Calculated properties

With DFT (PBEsol), we obtain for F6LiPRb2 (Fm-3m, no. 225) a cell volume per atom of 14.1 Å³/atom.
Calculations on Co13Rh3 (Cmm2, no. 35) (biaxially strained by -2% in the (010) plane) with DFT (PBEsol) yield a cell volume per atom of 10.8 Å³/atom.
With PET-OMat-S (machine-learned potential), we obtain for CoCu3Pt2 (Pmmm, no. 47) (biaxially strained by +1% in the (001) plane) a cell volume per atom of 13.2 Å³/atom.
Calculations on Hf3O8Sn (R-3m, no. 166) with PET-OMat-S (machine-learned potential) yield a cell volume per atom of 11.0 Å³/atom.
Calculations on Sn2SiGe2 (R3m) with DFT (PBEsol) yield a cell volume per atom of 26.7 Å³/atom.
With r2SCAN meta-GGA, we obtain for IrSbTe (P213, no. 198) (biaxially strained by -1% in the (111) plane) a cell volume per atom of 22.0 Å³/atom.
With DFT-LDA, we obtain for Sr2Cu2HgO2Se2 (I4/mmm) a cell volume per atom of 17.5 Å³/atom.
Calculations on RbGaHf2O6 (P4/mmm) (at 7.5 GPa) with r2SCAN meta-GGA yield a cell volume per atom of 13.8 Å³/atom.
With OFR2, we obtain for Hf2Hg3Rh (P4mm, no. 99) a cell volume per atom of 19.5 Å³/atom.
With SevenNet-l3i5 (machine-learned potential), we obtain for IrTi2 (Fd-3m, no. 227) a cell volume per atom of 16.5 Å³/atom.
With SG4, we obtain for TiAgAl (P63/mmc) a cell volume per atom of 16.2 Å³/atom.
Calculations on GeSe2Sn (R-3m, no. 166) with mBEEF (remark: doubtful: the cell isn't fully relaxed) yield a cell volume per atom of 24.5 Å³/atom.
With PET-OMat-S (machine-learned potential), we obtain for Os4FeGa5 (P4/mmm) (-1.6% biaxial strain in the (110) plane) a cell volume per atom of 13.7 Å³/atom.
Calculations on Au4GePd4 (I4/mmm, no. 139) with HSE06 hybrid DFT yield a cell volume per atom of 16.3 Å³/atom.
Calculations on monoclinic AlNbO4 (C2/m) with HSE06 hybrid DFT yield a cell volume per atom of 11.7 Å³/atom.
Calculations on PbMgSSe (R3m) (at 6 GPa) with PET-OMAD-S (machine-learned potential) yield a cell volume per atom of 20.9 Å³/atom.
With r2SCAN+D3(BJ), we obtain for BCl3 (P63/m, no. 176) (at a pressure of 8 GPa) a cell volume per atom of 18.1 Å³/atom.
Calculations on LaPb2PtSi (I4mm, no. 107) (-1.2% axial strain in the [110] direction) with PET-OMAD-S (machine-learned potential) yield a cell volume per atom of 24.1 Å³/atom.
As measured, O11SrTa4 (P6322) at ambient pressure has a volume of 13.05 Å³/atom (295 K, diffraction). With PET-OMat-S (machine-learned potential), we obtain for O11SrTa4 (P6322, no. 182) (at a pressure of 16 GPa) a cell volume per atom of 12.4 Å³/atom.
Calculations on Ta2Nb3Pd (Cmmm) with DFT (PBEsol) yield a cell volume per atom of 17.0 Å³/atom.
Calculations on Al2CoO8S (Cmmm, no. 65) with SevenNet-l3i5 (machine-learned potential) yield a cell volume per atom of 8.9 Å³/atom.
Calculations on Br2I2Se3W2 (P1, no. 1) with rev-vdW-DF2 yield a cell volume per atom of 29.9 Å³/atom.
Calculations on C2GeSi7 (Cm, no. 8) with r2SCAN meta-GGA yield a cell volume per atom of 16.1 Å³/atom.
With MACE-MPA-0 (machine-learned potential), we obtain for CaPdSi (P21/c, no. 14) a cell volume per atom of 19.9 Å³/atom.
Calculations on Ti3Mo2Al (P4/mmm) (at 12 GPa) with EAM (force field) (remark: doubtful: it relaxed to a cell whose proportions differ from the given one's by over 8%) yield a cell volume per atom of 15.6 Å³/atom.
Calculations on Be4MgSSe4 (R3m, no. 160) with DFT (PBEsol) yield a cell volume per atom of 18.0 Å³/atom.
With PET-OMAD-S (machine-learned potential), we obtain for AgAl2LiSe8Sn2 (Imm2, no. 44) a cell volume per atom of 23.2 Å³/atom.
With HSE06 hybrid DFT, we obtain for As3Nb4PRh4 (Pm, no. 6) a cell volume per atom of 14.9 Å³/atom.
Calculations on CoFe3Mn2Pt2 (Pmm2, no. 25) with SevenNet-l3i5 (machine-learned potential) yield a cell volume per atom of 12.6 Å³/atom.
With DFT (PBEsol), we obtain for O4Rb3Rh (I4/mmm, no. 139) a cell volume per atom of 19.2 Å³/atom.
Calculations on Fe6Mg2SnPb3 (Imm2) (at 9 GPa) with HSE06 hybrid DFT yield a cell volume per atom of 18.2 Å³/atom.
Calculations on Pb4Se2Te3Zn (I4mm, no. 107) with HSE06 hybrid DFT yield a cell volume per atom of 30.9 Å³/atom.